Simulation summary

[HSE06] Nb2CuCS2 (space group P3m1): density of states within about 0.2 eV of the Fermi level = 0.180 states/eV per atom
[PET-OMat-S (machine-learned potential)] InAlAsSb (space group P3m1): formation energy = -0.21 eV/atom
[r2SCAN] rhombohedral In2Te (space group R-3m), at 6 GPa: volume = 26.9 Å³/atom
[r2SCAN] rhombohedral Ga3B2NAs4 (space group R3m) (remark: without LO-TO splitting): highest zone-center phonon = 650 cm-1
[PBEsol] Ga4NAs2Sb (space group I-42m), at 0.5 GPa (remark: without LO-TO splitting): highest zone-center phonon = 527 cm-1
[LDA] monoclinic Sn2Si8GeC (space group Cm) (remark: doubtful: it includes the strain energy of another functional's geometry): energy of mixing from SnSi4C and SnSi4Ge in the P3m1 structure = 12.68 meV/atom
[PBEsol] Ti2Ir2Rh3Pt (space group Fmmm): formation energy = -0.73 eV/atom
[PBEsol] RhPt3 (space group Pmmm): electron-phonon coupling constant λ = 0.536, electrons' mean free path at 300 K = 4.493 nm
[PBEsol] tetragonal Mg2CuGaSe4 (space group I-42m): lowest optical phonon at the zone centre (negative if imaginary) = 62.07 cm⁻¹
[PBEsol] orthorhombic Ag2PS3 (space group Imm2) (remark: without LO-TO splitting): highest zone-center phonon = 477 cm-1
[LDA] tetragonal Hg2Mg2Se3Te (space group P-4m2), +1.6% biaxial strain in the (100) plane (remark: doubtful: differences from other cells or methods may come from unequal k-meshes, smearings or other settings): lowest optical phonon at the zone centre (negative if imaginary) = 18.67 cm⁻¹
[r2SCAN] cubic CrGe4 (space group Im-3m): density = 6.173 g/cm³, mean distance to the nearest neighbour = 2.464 Å, lattice constant a = 5.691 Å, mean distance from the Ge site to its 2 nearest neighbours = 2.464 Å
[MACE-MPA-0 (machine-learned potential)] trigonal ordered GaAs0.5Sb0.5 (space group P3m1), +2.4% uniaxial strain along [11-20], other dimensions held: lowest optical phonon at the zone centre (negative if imaginary) = 38.81 cm⁻¹
[HSE06] triclinic CsTlCuAgBr3Cl (space group P1): volume = 37.5 Å³/atom
[PBEsol] Ta3Sb (space group Pm-3m): volume = 18.1 Å³/atom [measured: Ta3Sb (Pm-3n): volume 18.24 Å³/atom (diffraction)]
[r2SCAN] tetragonal ZrAl2Mn3 (space group P4/mmm) (remark: without LO-TO splitting): highest zone-center phonon = 291 cm-1